## Sn2Bi2Te5 (space group #164)
rev-vdW-DF2 results
density: 7.10 g/cm³
formation energy ΔE_cp relative to the most competing phases: 3 meV per atom

## Zn2Rh2B (space group #63)
r2SCAN meta-GGA results
density: 9.35 g/cm³
formation energy ΔE_cp relative to the most competing phases: -6 meV per atom
crystal binding energy relative to isolated atoms: 4.45 eV/atom
density of states at the Fermi energy: 0.29 per eV per atom

## Ru7Mo (0001) surface (space group #187)
the study of adsorption in the RPA (on RPBE's orbitals and structures) results
RPA energy of CO bound to a single surface atom minus that at its lowest-energy other site: -0.09 eV

## ZnNdPO (space group #166)
r²SCAN+rVV10 results
B_0: 108 GPa

## Ti4BN2 (space group #63)
r2SCAN meta-GGA results
mean atomic volume: 11 Å³ per atom

## AlCdSbTe (space group #160), Vac_{Al}^{0}
r²SCAN+rVV10 results
net moment change per monovacancy (ΔM_vac): 0.00 Bohr magnetons

## Li3BiBr6 (space group C2)
r²SCAN+rVV10 results
mean atomic volume: 26 Å³ per atom

## AlSc3O6 (space group #148)
r²SCANh results
mean atomic volume: 11 Å³ per atom

## Ta6Fe7 (space group R-3m), (0001) surface
r2SCAN meta-GGA results
r²SCAN adsorption energy of COOH: -3.15 eV
r²SCAN adsorption energy of HCOO: -4.15 eV
r²SCAN relative adsorption energy ΔΔE_ads(COOH − HCOO): 1.006 eV

## tetragonal Na3SbS4 (space group P-421c)
r²SCAN+rVV10 results
shear modulus μ: 11 GPa
Young's modulus: 28 GPa

## NaPt2Zn4 (space group P42/mnm), (110) surface
r2SCAN meta-GGA results
surface formation energy: 0.9 J/m²

## ordered Na0.5Li0.5Bi (110) surface (space group #123)
r2SCAN meta-GGA results
remark: perhaps lowered by a distortion
surface formation energy: 0.3 J/m²

## cubic double perovskite TaScBa2O6
r2SCAN meta-GGA results
remark: no self-trapped carrier was found
self-trapping energy E_ST for electrons: 0.00 eV

## clinopyroxene MgGeO3 (space group C2/c)
r2SCAN meta-GGA results
mean atomic volume: 11 Å³ per atom
measured: volume = 10.88 Å³/atom (293 K, diffraction)

## SnSe15O32 (space group Cm)
HSE06+D3 results
magnetic moment: 0.0 μB per atom

## Ni3Cu3Li4Te2O16 (100) surface (space group #5)
r2SCAN meta-GGA results
surface formation energy: 1.2 J/m²